Computed values

HSE predicts that In2Ga3AlAs6 (space group P1, no. 1) has a theoretical minimum direct band gap of 1.27 eV and a bandgap calculated with spin–orbit coupling (SOC) of 1.15 eV.
HSE predicts that huebnerite manganese(II) tungstate has a theoretical minimum direct band gap of 3.26 eV.
HSEsol predicts that Li6Mg6In6Te17Se (space group P1) has a theoretical minimum direct band gap of 2.46 eV, a bandgap calculated with spin–orbit coupling (SOC) of 2.16 eV, a calculated density of 4.48 g/cc and an energy relative to the most stable decomposition products of 28 meV/atom.
HSE gives Ba7Cu8HgSi16O48 (space group P1, no. 1) a theoretical minimum direct band gap of 3.68 eV and a calculated density of 4.34 g/cc.
HSE gives FrLi3Al8Sb4Te8 (space group I-4m2, no. 119) a theoretical minimum direct band gap of 1.90 eV and a bandgap calculated with spin–orbit coupling (SOC) of 1.67 eV.
HSE gives Y3BiO7 (space group P-1) a theoretical minimum direct band gap of 3.16 eV.
In the lab, LuFeO3 (Pnma) shows an optical gap of 2.06 eV (taking the gap as direct, at an unstated temperature, from a Tauc plot of absorbance, on a powder) and an optical gap of 2.06 eV (orthorhombic perovskite, powder, direct-transition Tauc fit, UV-vis absorbance). HSE predicts that orthorhombic LuFeO3 (space group Pnma) has a theoretical minimum direct band gap of 3.68 eV and a bandgap calculated with spin–orbit coupling (SOC) of 3.68 eV.
HSE06+D3 gives La2Te2S (space group R-3m, no. 166) a theoretical minimum direct band gap of 1.51 eV, a bandgap calculated with spin–orbit coupling (SOC) of 1.16 eV, a calculated density of 5.69 g/cc and an energy relative to the most stable decomposition products of 298 meV/atom.